Calculated properties

Compound	Symmetry	Case	Method	Remark	Result	lab value
Ca3YPt4	I4/mmm	neutral vacant platinum site, 32-atom supercell, elemental reference states	HSE06	doubtful: it includes the strain energy of another functional's geometry	defect formation enthalpy ΔHf 1.62 eV	-
Mg4Pt5Al	P4/mmm	indium on the aluminum site, on 1 of 4 sublattice sites	r2SCAN+SOC	-	density of states within about 0.4 eV of the Fermi energy 0.241 states/eV per atom	-
ZrTi5NbN7	Cm	-	PBEsol	-	density of states within about 0.4 eV of the Fermi energy 0.413 states/eV per atom	-
AgCd2AlS4	I-42m	-	r2SCAN	-	single-crystal elastic constant C44 26.16 GPa; max. Γ phonon freq. (computed cell) 427.5 cm-1; isotropic Poisson ratio (VRH) 0.368; aggregate compressional wave velocity VP 4.545 km/s; isotropic aggregate VS 2.076 km/s; Debye temperature derived from elastic moduli 244.0 K	-
Ga7AlN6P2	P3m1	sulfur on the phosphorus site (next to 1 Al and 3 Ga), on 1 of 8 sublattice sites	HSEsol	-	density of states within about 0.4 eV of the Fermi energy 0.053 states/eV per atom	-
Ti4IrAu	P4/mmm	Cu substituting for Ir, 1 in 4	r2SCAN+rVV10	-	density of states within about 0.4 eV of the Fermi energy 0.547 states/eV per atom	-
B4N3P	Amm2	carbon on the phosphorus site, on 1 of 8 sublattice sites	TPSS	doubtful: it includes the strain energy of another functional's geometry	substitutional energy -3.03 eV	-
β-Ba2TiO4	-	-	SOGGA	doubtful: it includes the strain energy of another functional's geometry	E_form -3.05 eV atom⁻¹	formation enthalpy -2243 kJ/mol
Sr2SnSb2	P4/mbm	neutral hydrogen interstitial defect, 30-atom supercell	HSE06	-	density of states within about 0.4 eV of the Fermi energy 0.426 states/eV per atom	-
LiH2OCl	Pmma	fluorine on the oxygen site, on 1 of 8 sublattice sites	r2SCAN	doubtful: the cell's symmetry or starting geometry may have kept it from a lower structure	average bond length at the dopant site (2 nearest neighbors) 1.405 Å; relative change in volume per atom 6.673 %	-
Ba2LaNbO6	C2/m	strontium on the barium site, on 1 of 6 sublattice sites	DSH	-	computed max. energy gap near EF 5.819 eV; computed E_gap (HOMO-LUMO) 5.819 eV	-
Se	Cmcm	(100) surface, 12.4 Å film	HSE06	doubtful	electron work function 4.85 eV	Se (phase not stated): work function 5.9 eV (clean surface in vacuum)
Hf4AuC2S	P-6m2	nitrogen on the carbon site, on 1 of 8 sublattice sites	rev-vdW-DF2	doubtful: it includes the strain energy of another functional's geometry	substitutional energy -1.62 eV	-
Zn2V3O8	C2/m	Nb substituting for V (site 1 of 2), 1 in 6	r2SCAN+D3(BJ)-ATM	-	cell spin magnetic moment 2 μ_B; largest atomic spin magnetic moment 1.447 μ_B	-
Zr4Ru7Ge6	Im-3m	neutral vacant ruthenium site (12-fold site), 34-atom supercell, elemental reference states	r2SCAN+D3(BJ)-ATM	doubtful: it includes the strain energy of another functional's geometry	defect formation enthalpy ΔHf 1.84 eV	-
Sr2AuCu3Sn4	P-4m2	neutral vacant tin site (site 1 of 3), 30-atom supercell, elemental reference states	PBEsol	-	defect formation enthalpy ΔHf 1.47 eV	-